A 2D form of antimony trisulfide (R$\bar{3}$m) (2-layer) was studied in HSE06@PBE, where its calculated band gap equals 0.85 eV. Measurements on bulk Sb2S3 (stibnite, Pnma) find a band gap of 1.72 eV.

a (101)-oriented PtAu surface (P4/mmm) (9.1 Å thick) was studied in PW91, where its calculated band gap equals 0.00 eV. Measurements on bulk Au0.5Pt0.5 (alloy) find a band gap of 0 eV (metallic, no gap).

Ge$_3$Sn$_3$N$_8$ (P$\bar{6}$) was studied in r2SCAN, where its calculated band gap equals 1.17 eV.

A sheet of WS2 (P63/mmc) (2 layers) was studied in HSE06, where its calculated band gap equals 1.96 eV. In experiments on WS2 (pentalayer, P63/mmc), the optical gap is 1.42 eV (few layers, 5 layers, photoluminescence).

a (001)-oriented TiW surface (P2$_1$/m) (10.3 Å thick) was studied in PBE, where its calculated band gap equals 0.00 eV.

Within PW91, the (100) surface of alpha-CdSO4 (Pmn21) (9.9 Å film) is found to have a calculated band gap of 2.77 eV.

Within HSE06, a 2D form of graphite (carbon) (P6$_3$/mmc) (2-layer) is found to have a calculated band gap of 0.00 eV. Experimentally, C (P63/mmc) has a band gap of 0.0 eV (film, 1 layer, electrical transport in field-effect transistors).

magnesium telluride (P6$_4$22) was studied in HSE06@PBE, where its calculated band gap equals 2.47 eV. Measurements on MgTe (F-43m) find a band gap of 3.67 eV (2 K).

Within HSE06@PBE, the (100) surface of ZrO2 (Pca21) (7.9 Å film) is found to have a calculated band gap of 5.49 eV. In the lab, bulk ZrO2 (P21/c) shows a band gap of 5.5 eV.

β-silicon nitride was studied in r2SCAN, where its calculated band gap equals 4.97 eV. Measurements on Si3N4 (amorphous) find a band gap of 5.0 eV (stoichiometric).

Within r2SCAN, a 2D form of GeSb$_2$Se$_4$ (R3m) (2-layer) is found to have a calculated band gap of 0.00 eV.

Nb$_2$CN (C2/m) was studied in PBE, where its calculated band gap equals 0.00 eV.

a (11$\bar{2}$0)-oriented ZnSiAsBi surface (R3m) (4.2 Å thick) was studied in vdW-DF-C09, where its calculated band gap equals 0.78 eV.

a (100)-oriented α-PbO2-type germanium dioxide surface (6.5 Å thick) was studied in HSE06@PBE, where its calculated band gap equals 3.74 eV. In the lab, bulk GeO2 (rutile, P42/mnm) shows a band gap of 4.68 eV.

Within r2SCAN, Nb$_2$CoCuSn$_2$ (P3m1) is found to have a calculated band gap of 0.00 eV.

a (100)-oriented WTaSi$_4$ surface (Cmmm) (6.9 Å thick) was studied in LDA, where its calculated band gap equals 0.00 eV.

Within RPBE, a (0001) slab of zinc (approximately 7 Å thick, with Al on the outermost Zn sites) is found to have a calculated band gap of 0.00 eV.

HfIn (Pnma) was studied in PBEsol, where its calculated band gap equals 0.00 eV.

Within PBE, a sheet of TaAsCl (R3m) (2 layers) is found to have a calculated band gap of 0.00 eV.

Within PBE, a (010)-oriented Ti$_2$HfCN$_2$ surface (Imm2) (6.5 Å thick) is found to have a calculated band gap of 0.00 eV.

Sc$_3$In$_2$N$_5$ (C2/m) was studied in HSEsol, where its calculated band gap equals 2.25 eV.

Within LDA, a 2D form of alpha-germanium selenide (1-layer) is found to have a calculated band gap of 1.11 eV. Experimentally, GeSe (Pnma) has a band gap of 1.26 eV (nanostructure, 4 layers, diffuse reflectance).

Within PBEsol, TiV2TaO8 (Pm) is found to have a calculated band gap of 0.00 eV.

Within r2SCAN+D3(BJ), cubic CsPbCl3 (Pm-3m) is found to have a calculated band gap of 2.40 eV.

Within LDA, a (110)-oriented TiTaRu$_2$ surface (P4/mmm) (8.7 Å thick) is found to have a calculated band gap of 0.00 eV.

a (11$\bar{2}$0)-oriented CuPt-ordered InGaP$_2$ surface (R3m) (4.0 Å thick) was studied in LDA, where its calculated band gap equals 1.81 eV. Measurements on bulk Ga0.5In0.5P (CuPt-ordered, R3m) find a band gap of 1.85 eV (298 K, ordered alloy, smallest gap observed).

A 2D form of ScAsSe$_2$Te (R3m) (1-layer) was studied in PBE+D3(BJ), where its calculated band gap equals 1.21 eV.

CsLi$_2$I$_3$ (Immm) was studied in HSE06@PBE, where its calculated band gap equals 4.53 eV.

BST50 (R3m) was studied in PBE0+D3(BJ), where its calculated band gap equals 4.38 eV. Experimentally, Ba0.5Sr0.5TiO3 (alloy, Pm-3m) has an optical gap of 3.2 eV (film, spin-coated at 8000 rpm on Si(100), annealed 850 C, reflectance Tauc plot).

Within PBE+D3(BJ), a (110)-oriented CdHgS$_2$ surface (Pmn2$_1$) (14.6 Å thick) is found to have a calculated band gap of 0.89 eV.

cadmium telluride was studied in PBE, where its calculated band gap equals 0.58 eV. In experiments on CdTe (F-43m), the band gap is 1.5 eV (bulk).

Within HSE06, a (11$\bar{2}$0)-oriented B$_2$NP surface (R3m) (8.7 Å thick) is found to have a calculated band gap of 1.09 eV.